* hexagonal SnGaHf4N2 (#187): HSE06 hybrid DFT DOS within ~0.2 eV of E_F 0.334 states/eV per atom
* In3BN3P (P3m1), -2% biaxial strain in the (11-20) plane: r2SCAN meta-GGA energy difference ΔE with respect to the unstrained lattice 10.54 meV atom⁻¹, mean in-plane normal stress in the tension-positive convention -5.750 GPa
* hexagonal NbN (#189): r2SCAN meta-GGA calculated bandgap 0.00 eV; vs lab value: NbN (Fm-3m): band gap 0 eV (a metal, no gap)
* tetragonal Sr2Ba2As2O (#139): DFT (PBEsol) incompressibility 48 GPa